ordered MoS0.75SeTe0.25 (P3m1, trigonal), v_{Mo}[0] (site 2 of 4), 48-atom supercell, elemental reference states
functional: MACE-MPA-0+D3(BJ) (machine-learned potential)
defect formation enthalpy ΔH_f: 4.4 eV

PdInSn (P3m1, trigonal), (11-20) facet, film 5.1 angstroms in thickness
functional: GGA-PBE
⟨d_NN⟩: 2.709 Å
slab thickness between the outermost nuclei: 3.542 Å
shortest interatomic distance: 2.689 Å

PtCu5 (Cmmm, orthorhombic)
functional: MACE-MPA-0 (machine-learned potential)
isotropic shear modulus μ (Hill approximation): 53.28 GPa
polycrystalline Young's modulus (Hill): 142.6 GPa
Poisson's ratio ν_H in the Hill approximation: 0.339
longitudinal sound speed in the polycrystalline material: 4.420 km/s
isotropic aggregate V_S: 2.183 km/s
Debye temperature derived from elastic moduli: 312.8 K

ordered Sc0.25In0.25Ga0.25Al0.25N (P2/m, monoclinic), Sc_{In}[0], 32-atom supercell, elemental reference states
functional: GGA-PBE
remark: doubtful: it includes the strain energy of another functional's geometry
defect formation enthalpy ΔH_f: -5.0 eV

Li4H8O4IBr2Cl (Pm, monoclinic)
functional: r²SCAN
remark: doubtful: it includes the strain energy of another functional's geometry
excess enthalpy over a mechanical mixture of Pm Li4H8O4Br3Cl and Pm Li4H8O4I3Cl: 5.093 meV per atom

ordered SnSe0.25S1.75 (P3m1, trigonal)
functional: rVV10
hole conductivity effective mass (directional harmonic mean): 0.718 m0
isotropic shear modulus μ (Hill approximation): 20.17 GPa
polycrystalline Young's modulus (Hill): 50.98 GPa
ω_max(Γ) of the simulation cell: 305.7 cm^-1
excess enthalpy over a mechanical mixture of P-3m1 SnS2 and P-3m1 SnSe2: 3.230 meV per atom
Poisson's ratio ν_H in the Hill approximation: 0.264

CrNbO4 (I-4m2), (100) surface, 3.9 Å film
functional: HSE
largest single-site spin moment (m_max): 2.846 Bohr magnetons

ZrS, (110)-oriented film, thickness ≈ 8 Å, Te substituted for the outermost S
functional: PW91
near-Fermi-level density of states (DOS, window half-width ≈ 0.2 eV): 0.845 states/eV per atom

YScInN3 (P3m1, trigonal), (11-20) facet, film 8.4 angstroms in thickness
functional: revPBE
calculated bandgap: 0.8 eV

ordered ZnSnAs0.5P1.5 (C2, monoclinic)
functional: MACE-MPA-0+D3(BJ) (machine-learned potential)
mean atomic volume: 23 Å³ per atom

Al2AsP (P-4m2), neutral As-on-P antisite, 32-atom cell, from the pure elements
functional: PBEsol+D3(BJ)
remark: doubtful: it includes the strain energy of another functional's geometry
defect formation enthalpy ΔH_f: 0.2 eV

InSbTe3 (R3m, rhombohedral), free-standing 2D crystal, 1-layer
functional: MACE-MPA-0 (machine-learned potential)
remark: doubtful: it includes the strain energy of another functional's geometry
ΔE_f: -0.2 eV per atom

ScAl2As3 (P-6m2, hexagonal), Pb_{Al}, 25% Pb doping
functional: r²SCAN
near-Fermi-level density of states (DOS, window half-width ≈ 0.4 eV): 0.311 states/eV per atom

ZrSiO4 (I41/amd), neutral Si-on-Zr antisite, 36-atom cell
functional: DFT-LDA
mean outward relaxation of the nearest neighbours around the defect: -0.054 Å
maximum host-atom displacement Δr_max: 0.456 Å

Bi2SbAsS3Te3, free-standing 2D crystal
functional: HSE
remark: doubtful
ionization potential: 6.3 eV

PtCu2Al2 (C2/m, monoclinic), (0 0 1) facet, film 4.5 angstroms in thickness
functional: EAM (force field)
surface energy: 1.7 J/m^2

PbZnSSe (P3m1), (11-20) surface, 7.9 Å film
functional: HSE
remark: doubtful: the cells may differ in a second way, such as a distortion that only some of them made, so their differences needn't come from the stated change
ionization potential: 5.8 eV

hexagonal LaCl3 (P63/m, hexagonal), (0001) facet, film 10.8 angstroms in thickness
functional: HSE
electron affinity χ: 2.1 eV

ordered Ba0.5Sr0.5TiO3 (R3m, rhombohedral)
functional: GGA-PBEsol
ΔE_f: -3.2 eV per atom

tetragonal SrTiO3 (I4/mcm, tetragonal), v_{Ti}[0], calculated in a cell of 30 atoms
functional: GGA-PBE
remark: doubtful: the moment doesn't fit the electron count, so bands are partly filled on this k-mesh
total magnetic moment per cell: 3.749 Bohr magnetons
largest single-site spin moment (m_max): 0.457 Bohr magnetons

MoSeTe (R3m), sheet, 1 layer
functional: r²SCAN+D3(BJ)
cleavage energy: 0.5 J/m^2

KInS2 (R-3m), (11-20) surface, 7.9 Å film
functional: PBE+D3(BJ)
ionization potential: 5.2 eV

Sc2BiO4Br, (101)-oriented film, thickness t ≈ 7 Å (ordered-cell indices)
functional: HSEsol
calculated bandgap: 3.9 eV

ordered Hf0.5Ti0.5O2 (C2/m, monoclinic), (0 0 1) facet, film 21.6 angstroms in thickness
functional: GGA-PBEsol
ionization potential: 6.2 eV

InS (C2/m, monoclinic), free-standing 2D crystal, thickness of 5 layers
functional: DFT-LDA
ionization potential: 5.7 eV

CrB-type CaSi (Cmcm, orthorhombic), (0 0 1) facet, film 5.8 angstroms in thickness
functional: GGA-PBEsol
⟨d_NN⟩: 2.726 Å
slab thickness between the outermost nuclei: 4.135 Å
shortest interatomic distance: 2.366 Å

Hf4CN3 (Pm-3m, cubic), v_{Hf}[0] (next to 6 N), calculated in a cell of 32 atoms
functional: LDA (VWN)
near-Fermi-level density of states (DOS, window half-width ≈ 0.4 eV): 0.226 states/eV per atom

ordered CdS0.2Se0.4Te0.4 (Cm, monoclinic)
functional: Stillinger-Weber (force field)
mean atomic volume: 29 Å³ per atom

NaCl-type ScSb, (0 0 1) facet, film 8.8 angstroms in thickness
functional: GGA-PBE
near-Fermi-level density of states (DOS, window half-width ≈ 0.2 eV): 0.185 states/eV per atom

monoclinic ZrO2 (P21/c, monoclinic)
functional: optB86b-vdW
calculated bandgap: 3.7 eV
observed: band gap 5.5 eV

PdSeS (P212121, orthorhombic), N_{S}, 25% N doping
functional: GGA-PBEsol
remark: doubtful
cell length c: 7.097 Å

antifluorite Li2Se (Fm-3m), (111) surface, 17.4 Å film
functional: r²SCAN
⟨d_NN⟩: 2.572 Å
slab thickness between the outermost nuclei: 15.20 Å
shortest interatomic distance: 2.531 Å